compound  symmetry  case  theory  remark  highest zone-center phonon frequency [cm⁻¹]  measured
Ga5AlP3Sb3  R3  -  PET-OMat-S (machine-learned potential)  without LO-TO splitting  403  -
La2CoO4  I4/mmm  -  SevenNet-l3i5 (machine-learned potential)  without LO-TO splitting  577  -
Ti3Mo3C2O4  P-3m1  -  PET-OMAD-S (machine-learned potential)  without LO-TO splitting  688  -
α-calcium hydride  -  -2.4% (010) biaxial strain, out-of-plane dimension fixed  GGA-PBE  without LO-TO splitting  1169  -
Lu2AgTl  Fm-3m  4.5 GPa  PET-MAD-S 1.6 (machine-learned potential)  without LO-TO splitting  116  -
germanium monosulfide (GeS)  -  isolated sheet, keeping the GeSe lattice  GGA-PBE  without LO-TO splitting  343  -
Hf2ZrTiO8  C222  +1.5% biaxial strain in the (001) plane, other dimensions held  GGA-PBEsol  without LO-TO splitting  790  -
InAl2  P-3m1  -  GGA-PBE  without LO-TO splitting  251  -
ScMg2Se3F  P-6m2  -1.5% biaxial strain in the (0001) plane  GGA-PBEsol  without LO-TO splitting  355  -
BaHfAg2Sb4  P4mm  -  PET-OMAD-S (machine-learned potential)  without LO-TO splitting  153  -
CSi3O8  P3m1  -  MACE-MPA-0 (machine-learned potential)  without LO-TO splitting  1331  -
ordered AlP0.25As0.75  Amm2  -  SevenNet-0 (machine-learned potential)  without LO-TO splitting  372  -
TiMoN2  P-3m1  -  RPBE  without LO-TO splitting  575  -
hcp Ir  P63/mmc  -  revPBE  without LO-TO splitting  197  -
KMgBi  P4/nmm  -  GGA-PBEsol  without LO-TO splitting  249  -
tetragonal cesium superoxide  -  biaxially strained by +2% in the (001) plane  LDA  without LO-TO splitting  1206  unstrained CsO2 (I4/mmm): highest zone-centre phonon = 1134 cm⁻¹ (powder, 295 K, Raman)
dhcp aluminum  -  biaxially strained by +3% in the (0001) plane  EAM (force field)  without LO-TO splitting  317  -
Na2LiSbO4  P-6m2  -  GGA-PBEsol  without LO-TO splitting  792  -
HfAsI  P3m1  biaxially strained by -1% in the (0001) plane  PBE+D3(BJ)  without LO-TO splitting  219  -
MgCd2ZnS4  P3m1  -  PET-OMat-S (machine-learned potential)  without LO-TO splitting  355  -
Cd2ZnTe3  Imm2  biaxially strained by -1% in the (010) plane  bond-order (force field)  without LO-TO splitting  237  -
InGa3As2Sb2  P3m1  -  PET-MAD-S 1.6 (machine-learned potential)  without LO-TO splitting  252  -
NiAs-type MoN  P63/mmc  -  GGA-PBE  without LO-TO splitting  553  -
SnWO5  Pmc2_1  uniaxial [001] strain of +2%, laterally clamped  GGA-PBEsol  without LO-TO splitting  1016  -
ScInAl2N4  Pm  -  PET-MAD-S 1.6 (machine-learned potential)  without LO-TO splitting  725  -
ordered Sn0.125Si0.875C  Pm  under +4.5% shear between [010] and [001]  r²SCAN  without LO-TO splitting  927  -
Al2NP  P3m1  -  PET-OMAD-S (machine-learned potential)  without LO-TO splitting  749  -
Ga2AlAs3  P3m1  -  LDA  without LO-TO splitting  372  -
Nb2CN  Pmm2  biaxially strained by -1% in the (100) plane  GGA-PBE  without LO-TO splitting  616  -
MgSc2GeO6  P21/c  at 15 GPa  r²SCAN  without LO-TO splitting  766  -
titanium orthosilicate (TiSiO4)  Cmmm  -  PET-MAD-S 1.6 (machine-learned potential)  without LO-TO splitting  867  -
InB3O6  C2  keeping the BiB3O6 lattice  MACE-MPA-0 (machine-learned potential)  without LO-TO splitting  1315  -